{"compound": "orthorhombic Re₃B", "space_group": "Cmcm", "method": "LDA", "volume [A^3/atom]": 12.0, "experimental value": "volume = 12.21 Å³/atom (diffraction)"}
{"compound": "CsSmCdSe3", "space_group": "Cmcm", "method": "r2SCAN+D3", "volume [A^3/atom]": 32.0, "experimental value": "volume = 31.66 Å³/atom (153 K, diffraction)"}
{"compound": "monoclinic K₃SmAs₂S₈", "space_group": "C2/c", "method": "MS2", "volume [A^3/atom]": 28.3, "experimental value": "volume = 27.49 Å³/atom (220 K, diffraction)"}
{"compound": "hexagonal Lu₅Si₃", "space_group": "P6₃/mcm", "method": "r2SCANh", "volume [A^3/atom]": 22.4, "experimental value": "volume = 22.35 Å³/atom (diffraction)"}
{"compound": "cubic Ag₇AsS₆", "space_group": "P2₁3", "method": "PBE", "volume [A^3/atom]": 21.4, "experimental value": "volume = 20.52 Å³/atom (diffraction)"}
{"compound": "α-GeSe", "space_group": "Pnma", "method": "SCAN", "volume [A^3/atom]": 24.3, "experimental value": "volume = 22.91 Å³/atom (diffraction)"}
{"compound": "hexagonal Fe₂BP₃O₁₂", "space_group": "P6₃/m", "method": "r2SCANh", "volume [A^3/atom]": 11.5, "experimental value": "volume = 11.52 Å³/atom (293 K, diffraction)"}
{"compound": "SrFe2As2", "space_group": "I4/mmm", "method": "vdW-DF2", "volume [A^3/atom]": 21.0, "experimental value": "volume = 19.04 Å³/atom (diffraction)"}
{"compound": "monoclinic B₄C", "space_group": "Cm", "method": "rev-vdW-DF2", "volume [A^3/atom]": 7.2}
{"compound": "cubic Ni₂MnIn", "space_group": "Fm-3m", "method": "r2SCAN0", "volume [A^3/atom]": 14.1, "experimental value": "volume = 14.01 Å³/atom (diffraction)"}
{"compound": "orthorhombic MnSO₄", "space_group": "Cmcm", "method": "rVV10", "volume [A^3/atom]": 12.2, "experimental value": "volume = 12.09 Å³/atom (diffraction)"}
{"compound": "monoclinic K₂AgIn₃Se₆", "space_group": "C2/c", "method": "B3LYP", "volume [A^3/atom]": 32.8, "experimental value": "volume = 29.69 Å³/atom (293 K, diffraction)"}
{"compound": "ε-TeI₄", "method": "B3LYP", "remark": "it relaxed far from the starting structure", "volume [A^3/atom]": 161.8}
{"compound": "TaMn2", "space_group": "P63/mmc", "method": "revTPSS", "volume [A^3/atom]": 12.9, "experimental value": "volume = 13.26 Å³/atom (diffraction)"}
{"compound": "La3Ni", "space_group": "Pnma", "method": "rVV10", "volume [A^3/atom]": 30.9}
{"compound": "orthorhombic ScSI", "space_group": "Pmmn", "method": "vdW-DF2", "volume [A^3/atom]": 32.1}
{"compound": "tetragonal TlAgTe₂", "space_group": "I-4m2", "method": "r2SCAN+D4", "volume [A^3/atom]": 29.4, "experimental value": "volume = 29.23 Å³/atom (diffraction)"}
{"compound": "cubic CeRh₃", "space_group": "Pm-3m", "method": "HSE06+D3", "volume [A^3/atom]": 15.4, "experimental value": "volume = 16.28 Å³/atom (diffraction)"}
{"compound": "orthorhombic AlOCl", "space_group": "Pmmn", "method": "r2SCANh", "volume [A^3/atom]": 15.3, "experimental value": "volume = 16.71 Å³/atom (diffraction)"}
{"compound": "lorandite (TlAsS₂)", "method": "r2SCAN+D3", "volume [A^3/atom]": 26.0, "experimental value": "volume = 25.76 Å³/atom (diffraction)"}
{"compound": "berthierite (FeSb₂S₄)", "method": "vdW-DF-cx", "volume [A^3/atom]": 19.2, "experimental value": "volume = 21.65 Å³/atom (diffraction)"}
{"compound": "cubic NaBa₄Sb₃O₁₂", "space_group": "Im-3m", "method": "PBE", "volume [A^3/atom]": 14.8, "experimental value": "volume = 14.18 Å³/atom (298 K, diffraction)"}
{"compound": "cubic Tl₃TaS₄", "space_group": "I-43m", "method": "r2SCAN", "volume [A^3/atom]": 29.1, "experimental value": "volume = 28.20 Å³/atom (diffraction)"}
{"compound": "monoclinic P₂Se₅", "space_group": "P2₁/c", "method": "OFR2", "volume [A^3/atom]": 26.4, "experimental value": "volume = 26.97 Å³/atom (295 K, diffraction)"}
{"compound": "cementite (Fe₃C)", "method": "BLYP", "volume [A^3/atom]": 9.9, "experimental value": "volume = 9.66 Å³/atom (4 K, diffraction)"}
{"compound": "B20 RuGe", "space_group": "P213", "method": "r2SCAN", "volume [A^3/atom]": 14.3}
{"compound": "rock-salt YS", "method": "rev-vdW-DF2", "volume [A^3/atom]": 20.8, "experimental value": "volume = 20.65 Å³/atom (diffraction)"}
{"compound": "orthorhombic NdFeO₃", "space_group": "Pnma", "method": "PBE+U", "volume [A^3/atom]": 12.3, "experimental value": "volume = 11.82 Å³/atom (293 K, diffraction)"}
{"compound": "Heusler Ni₂HfAl", "space_group": "Fm-3m", "method": "HSEsol", "volume [A^3/atom]": 13.5}
{"compound": "tetragonal Sr₂ZnSn₂OS₆", "space_group": "P-42₁m", "method": "PBE", "volume [A^3/atom]": 25.5}
{"compound": "AlB2-type LuB2", "space_group": "P6/mmm", "method": "vdW-DF-cx", "volume [A^3/atom]": 11.0, "experimental value": "volume = 11.26 Å³/atom (diffraction)"}
{"compound": "cubic Ba₂NiWO₆", "space_group": "Fm-3m", "method": "MS2", "volume [A^3/atom]": 13.0, "experimental value": "volume = 13.12 Å³/atom (diffraction)"}